PET-OMat-S+D3(BJ) (machine-learned potential) predicts that 2H-ScCuO₂ ((101̄0)-plane biaxial strain: -1.2%) has a mean atomic volume of 12.6 Å³ per atom. As measured, unstrained ScCuO2 (P63/mmc) has a volume of 12.78 Å³/atom (11 K, diffraction).
PBE predicts that the Nb-Fe-Sn compound Nb₅FeSn₂ (I4/mcm) has a net spin moment of 0.19 μB/atom.